HISS gives the (010) surface of In5N2P3 (Cm) (5.8 Å film) a theoretical smallest direct gap of 1.871 eV.

MS0 gives the (001) surface of FrSnTe3 (P-1) (7.1 Å film) a theoretical smallest direct gap of 0.525 eV.

vdW-DF3-opt2 predicts that Ba3Sc2Bi4 (C2/m) has a theoretical smallest direct gap of 0.540 eV.

HISS gives the (100) facet of CaTi2WO8 (C2/m) (7.0 Å film) a theoretical smallest direct gap of 5.346 eV.

DFT (r2SCAN) predicts that the (100) facet of ordered Mg0.2Cd0.4Hg0.4S (I-4m2) (8.3 Å film) has a theoretical smallest direct gap of 1.697 eV.

HSE06+D3 predicts that a sheet of InBiS (C2/m) (3 layers) has a theoretical smallest direct gap of 1.426 eV.

hybrid DFT (HSE06) gives the (001) surface of Hg3ZrSe2Br6 (P21/c) (20.3 Å film) a theoretical smallest direct gap of 2.340 eV.

optB88-vdW gives ordered WS1.5Se0.5 (Cm) a theoretical smallest direct gap of 1.541 eV.

HSE12s predicts that the (101) surface of Ag2HgI4 (I-42m) (11.3 Å film) has a theoretical smallest direct gap of 2.760 eV. In experiments on Ag2HgI4 (I-4), the band gap is 2.45 eV (nanostructure, diffuse reflectance).

DFT (r2SCAN) gives a 2D sheet of PdSnSe4 (C2/m) (4 layers) a theoretical smallest direct gap of 0.954 eV.

DFT-LDA gives the (010) facet of Si (P21/m) (9.6 Å film, hydrogen-capped) a theoretical smallest direct gap of 1.643 eV. Measurements on bulk Si (diamond, Fd-3m) find a smallest direct gap of 3.45 eV (single crystal, onset of direct transitions).

hybrid DFT (HSE06) gives the (10-10) facet of InBiSe2 (R-3m) (6.1 Å film) a theoretical smallest direct gap of 1.064 eV.

r²SCAN+rVV10 predicts that the (010) facet of avogadrite (KBF4) (8.2 Å film) has a theoretical smallest direct gap of 8.412 eV.

HSE12s+SOC gives the (100) facet of Ca2MgAsSb (Cmc21) (8.8 Å film) a theoretical smallest direct gap of 1.057 eV.

hybrid DFT (HSE06) gives the (11-20) facet of KScO2 (P63/mmc) (4.8 Å film) a theoretical smallest direct gap of 3.207 eV.

r²SCAN+rVV10 gives the (101) surface of Pb2SeTe (P4/nmm) (8.4 Å film) a theoretical smallest direct gap of 0.914 eV. When bulk PbSe0.5Te0.5 (alloy, Fm-3m) is measured, the band gap is 0.3 eV (300 K, optical gap).

DFT (PBEsol) predicts that the (10-10) facet of Pb6Se5Te (P-3m1) (7.5 Å film) has a theoretical smallest direct gap of 0.956 eV.

LAK predicts that MgHg2SeTe2 (Cm) has a theoretical smallest direct gap of 0.531 eV.

GW (G0W0 from PBE) gives a 2D sheet of SbSeCl (P21/m) (2 layers) a theoretical smallest direct gap of 2.197 eV.

DFT (r2SCAN) predicts that the (010) facet of RhAsS (Pca21) (5.8 Å film) has a theoretical smallest direct gap of 0.482 eV.

DFT (r2SCAN) gives the (110) facet of ordered Sn0.2Ge0.4Si0.4 (C2/m) (8.0 Å film, hydrogen-capped) a theoretical smallest direct gap of 1.876 eV.

HISS+SOC predicts that the (110) facet of LaInPo2 (Amm2) (9.7 Å film) has a theoretical smallest direct gap of 0.868 eV.

DFT (r2SCAN) predicts that scheelite-type CaMoO4 (I41/a) has a theoretical smallest direct gap of 3.773 eV. As measured, it has a band gap of 4.5 eV (tetragonal scheelite, single crystal, optical absorption).

HSE12s gives the (010) surface of AgCdInSe3 (Cm) (8.5 Å film) a theoretical smallest direct gap of 2.066 eV.